First-principles data

compound; space group; system; functional; remark; result; observed
MnP-type PtGe; Pnma; (001) surface, 9.1 Å film; optB88-vdW; -; density of electronic states g(E) within roughly 0.2 eV on either side of the Fermi level 0.441 states/eV per atom; -
Zr2InC MAX phase; P63/mmc; Al substituting for In, 1 in 8; DFT (PBEsol); -; ΔE_sub 0.33 eV; -
V3WS4Te4; #156; I_Te (site 3 of 4), 6.25% I substitution; rVV10; -; "density of electronic states g(E) within roughly 0.4 eV on either side of the Fermi level 0.530 states/eV per atom; spin polarisation of the electronic states near the Fermi level -27.10 %; net spin magnetisation per cell 10.23 μ_B; largest atomic spin magnetic moment 0.810 μ_B"; -
NiPdGe; #129; -; DFT (PBE); -; density of electronic states g(E) within roughly 0.2 eV on either side of the Fermi level 0.164 states/eV per atom; -
4H-GaSe; -; freestanding sheet, 1 ML; vdW-DF2; -; electron affinity 3.95 eV; GaSe (phase not stated): electron affinity = 3.35 eV
SiO2; -; (001) film, about 9 Å thick, with Te for the outermost O; rev-vdW-DF2; -; electron affinity 4.26 eV; -
MoW2TaS8; #187; Te_S (site 4 of 4), 1-in-24 replacement; PBE+D3(BJ); -; "cell length a 3.197 Å; c 24.50 Å; average distance from the impurity site to the 3 nearest atoms 2.780 Å; per-atom volume change ΔV/V_0 2.110 %"; -
Te3MoO12; P4/mmm; -; DFT (PBE); doubtful; density of electronic states g(E) within roughly 0.4 eV on either side of the Fermi level 0.126 states/eV per atom; -
(11-20) ferroelectric TaLiO3 surface; #161; film thickness 10.3 Å; DFT (PBEsol); -; ionization potential (IP) 6.85 eV; -
HfSSe; #156; freestanding sheet, number of layers: 4; HSE06@PBE; doubtful; ionization potential (IP) 6.17 eV; -
(001) rutile SnO2 surface; #136; film thickness 4.8 Å; vdW-DF-cx; -; surface energy 2.19 J m-2; -
AlN; -; -; HSE06@PBE; -; calculated E_gap 5.72 eV; band gap = 6.0 eV (wurtzite, 300 K)
A15 Nb3Ge; #223; Va_Ge×, 32-atom supercell; DFT (PBE); -; density of electronic states g(E) within roughly 0.4 eV on either side of the Fermi level 1.121 states/eV per atom; -
LiCoF4; P21/c; -; r2SCAN meta-GGA; not the ground state; "cell length a 5.409 Å; lattice constant b 4.685 Å; c 5.536 Å; mass density 3.687 g cm⁻³; mean nearest-neighbor separation 1.897 Å; conventional unit cell angle β 114.4 degrees"; a = 5.447, c = 5.54 Å (Guinier X-ray powder diffraction, on the paper's own axes)
MoCoSi; F-43m; neutral Si-on-Mo antisite, 24-atom cell, from the pure elements; DFT (PBEsol); doubtful: it includes the strain energy of another functional's geometry; formation energy E_f -1.44 eV; -
Al6NiCoRu; #156; -; DFT (PBEsol); -; heat of formation -0.33 eV atom⁻¹; -
Ag5PS4I2; #38; -; HSE06@PBE; -; calculated E_gap 2.06 eV; -
(100) SrI2 surface; #62; film thickness 12.6 Å; PBE+D3; -; ionization potential (IP) 6.31 eV; -
AlB2-type ZrB2; -; C_B, 1-in-16 replacement; optB88-vdW; doubtful: it includes the strain energy of another functional's geometry; ΔE_sub 1.79 eV; -
Al2InGa3Sb6; Cm; -; DFT (PBEsol); -; K_0 50 GPa; -
NiCo2Si6; #139; Va_Si× (next to 4 Co), 45-atom supercell; DFT (PBE); -; density of electronic states g(E) within roughly 0.4 eV on either side of the Fermi level 0.281 states/eV per atom; -
ReWS4; Pm; sheet, 1 layer; DFT (PBE); doubtful: it includes the strain energy of another functional's geometry; heat of formation -0.55 eV atom⁻¹; -
(110) Si surface; -; slab thickness 7.7 Å, H-passivated; optB88-vdW; -; calculated E_gap 1.36 eV; bulk Si (cubic, Fd-3m): band gap = 1.12 eV (298 K)
M'-YTaO4; P2/c; F substituting for O (4-fold site), 1 in 16; r2SCAN meta-GGA; -; "net spin magnetisation per cell 1 μ_B; largest atomic spin magnetic moment 0.284 μ_B"; -
ordered Ge0.1Si0.9; #82; Ge_Si× (site 2 of 3), 40-atom supercell; DFT-LDA; doubtful: the k-points may have missed a band edge, or a crossing of bands; "calculated max. energy gap near E_F 0.526 eV; calculated highest occupied to lowest unoccupied eigenvalue gap 0.526 eV"; -
(101) ordered Pb2Si0.5Ge0.5 surface; #123; film thickness 16.6 Å; PW91; doubtful: it includes the strain energy of another functional's geometry; surface energy 0.37 J m-2; -
(100) FeLiF4 surface; #65; film thickness 9.7 Å; DFT (PBEsol); not the ground state; largest atomic spin magnetic moment 3.975 μ_B; -
PbSn3S4; #221; -; PET-OMAD-S (machine-learned potential); -; average volume per atom 24.2 Å3/atom; -
SnTaSe4; #10; freestanding sheet, number of layers: 2; r2SCAN+rVV10; -; energy of cleavage 0.33 J m-2; -
(10-10) w-BN surface; -; film thickness 13.2 Å; DFT (PBE); doubtful: it includes the strain energy of another functional's geometry; surface energy 2.03 J m-2; -
Cu3KO2; #166; Va_O×, 24-atom supercell; DFT (PBEsol); -; "mean outward relaxation of the nearest neighbours around the defect -0.247 Å; maximum change in position of a host atom 0.652 Å"; -
ZrTi4N5; I4/m; (001) surface, 4.3 Å film; PET-OMAD-S (machine-learned potential); -; surface energy 1.35 J m-2; -